Benchmark for KGaO2 (Pbca)

Volume. Calculations give 15.03 Å³/atom with DFT (r2SCAN) and 15.25 Å³/atom with hybrid DFT (HSE06). Measurements give 15.07 Å³/atom (diffraction).

Density. Calculations give 3.83 g/cm³ with hybrid DFT (HSE06) and 3.89 g/cm³ with DFT (r2SCAN). In the lab it is 3.78 g/cm³.